With PET-MAD-S 1.6 (machine-learned potential), we obtain for Ti2Nb2C3N in I4/mmm a S-wave velocity of the polycrystalline material of 5.266 km s⁻¹ and a Debye temperature ΘD from the average sound velocity of 788.1 K.
Calculations on Pt6Li3Pd in Pm with PET-OMat-S (machine-learned potential) yield a volume of 14.6 Å³ per atom.
With DFT (PBEsol), we obtain for RuCoNi2 in Cm a near-Fermi-level density of states (DOS, window half-width ≈ 0.4 eV) of 1.464 states/eV per atom, a spin polarization P close to the Fermi level of -24.58 % and a maximum atom-resolved spin moment of 1.396 μ_B.
With DFT (PBEsol), we obtain for substitutional Mn (Mn(Os)) in osmium in P63/mmc (substitution level 1/36) (remark: doubtful) a near-Fermi-level density of states (DOS, window half-width ≈ 0.4 eV) of 0.585 states/eV per atom.
With MACE-MPA-0 (machine-learned potential), we obtain for Sn4Ge2HfSiO16 in Fmmm a volume of 11.3 Å³ per atom.
Calculations on VNbS4 in Cmmm with DFT (PBEsol) yield a near-Fermi-level density of states (DOS, window half-width ≈ 0.2 eV) of 0.645 states/eV per atom.
With DFT (PBEsol), we obtain for a Sb dopant on a Se site (Sb(Se)) in ordered HgTe0.75Se0.25 in P-43m (substitution level 1/4) (remark: doubtful) a substitution energy of 0.74 eV.
With WC, we obtain for a (001) film of SrSnP (about 9 Å thick (on the ordered crystal's own axes), with In for the outermost Sn) an E_vac − E_VBM of 4.69 eV.
With PET-OMat-S+D3(BJ) (machine-learned potential), we obtain for PbCd5Se5Te in Cm a heat of formation of -0.46 eV atom⁻¹.
With DFT (PBEsol), we obtain for CdZnGeO4 in Pmma an effective mass of electrons of 0.16 m_0.
With PBEsol+D3, we obtain for the (001) surface of Sr2CuO4 in I4/mmm (18.3 Å film) a near-Fermi-level density of states (DOS, window half-width ≈ 0.2 eV) of 0.649 states/eV per atom.
Calculations on Al substituting for Ge in SnGeO4 in Pc (1 in 4) with SCAN yield a total spin magnetic moment of the cell of 1 μ_B and a maximum atom-resolved spin moment of 0.459 μ_B.
With DFT (PBE), we obtain for a neutral Se monovacancy (V(Se)) (site 2 of 3) in ordered MgSe0.75Te0.25 in P3m1 (supercell size: 32 atoms, reference: pure elements) (remark: doubtful: it includes the strain energy of another functional's geometry) a defect formation enthalpy ΔHf of 3.87 eV.
Calculations on LaYNb2O8 in C2 with DFT (PBE) yield a heat of formation of -3.14 eV atom⁻¹.
Calculations on the (010) surface plane of Nb6AsP5 in Imm2 (film 5.0 angstroms in thickness) with DFT (r2SCAN) yield a near-Fermi-level density of states (DOS, window half-width ≈ 0.2 eV) of 0.791 states/eV per atom.
Calculations on the (001) surface plane of ZrTi2N3 in Immm (film 18.4 angstroms in thickness) with DFT (r2SCAN) yield a work function φ of 3.22 eV.
With rVV10, we obtain for ScSn2SbTe5 in P3m1 a highest Gamma-point phonon wavenumber of the calculated cell of 206.2 cm-1.
Calculations on the (11-20) surface plane of ZnHfO3 in R3c (film 7.9 angstroms in thickness) with DFT (PBEsol) yield an E_vac − E_VBM of 6.47 eV.
With DFT (r2SCAN), we obtain for an In dopant on a Si site (In(Si)) in Mg2SiGeO6 in R3 (substitution level 1/4) a lattice parameter a of 4.922 Å, a lattice constant c of 13.74 Å, a mean dopant-site bond length (CN = 6) of 2.107 Å and a lattice volume change on a per-atom basis of 4.333 %.
With SevenNet-l3i5 (machine-learned potential), we obtain for ordered Mg0.5Zn0.5Cl2 in Pc a bulk elastic modulus of 5 GPa.
Calculations on the (11-20) surface plane of 9R-zinc sulfide in R3m (film 7.5 angstroms in thickness) with HSE06+D3(BJ) yield a calculated electronic band gap of 4.01 eV. In experiments on bulk ZnS (phase not stated), the band gap is 3.68 eV (300 K).
Calculations on a 2D form of C2AsPTe with DFT (r2SCAN) (remark: doubtful: it includes the strain energy of another functional's geometry) yield a mixing energy relative to isostructural C2As2Te and C2P2Te sheets of -9.308 meV/atom.
With DFT (PBE), we obtain for the (100) surface plane of YAgTe2 in P-421m (film 10.4 angstroms in thickness) an EA of 4.54 eV.
Calculations on zirconium trisulfide in P21/m with PBE+D3(BJ) (remark: doubtful) yield a mean high-frequency relative permittivity of 8.022 and an orientationally averaged refractive index in the long-wavelength limit of 2.832.
With hybrid DFT (HSE06), we obtain for neutral interstitial O (O(i)) in BST50 in Cm (30-atom host supercell) a calculated largest energy gap near the Fermi level of 3.504 eV and a calculated E_gap (HOMO-LUMO) of 3.504 eV. In experiments on Ba0.5Sr0.5TiO3 (alloy, Pm-3m), the optical gap is 3.96 eV (film).
Calculations on the (110) surface plane of ordered Ge0.5Si0.5O2 in I41md (film 8.6 angstroms in thickness) with DFT (PBEsol) yield an E_vac − E_VBM of 8.43 eV.
With PET-OMat-S (machine-learned potential), we obtain for Ti2Pd3Si2 in R3m a bulk elastic modulus of 118 GPa.
Calculations on a 2D form of Sn2Pt2S3Se5 in Pm (1L) with rVV10 yield an energy of cleavage of 0.38 J/m².
Calculations on a 2D form of TaSTe in R3m (1L) with DFT-LDA (remark: doubtful) yield a work function φ of 5.14 eV.
With DFT (PBEsol), we obtain for a neutral N vacancy (next to 6 Sc) in Y2Sc2AlN5 in R-3m (30-atom cell, from the pure elements) a defect formation enthalpy ΔHf of 3.53 eV.
Calculations on Na5LiC6 in Imm2 with DFT (r2SCAN) yield an average bond length from Na to its 7 closest atoms of 2.685 Å.
Calculations on orthorhombic potassium thioantimonate with DFT (PBE) yield a volume of 30.6 Å³ per atom. Measurements on it find a volume of 29.12 Å³/atom (diffraction).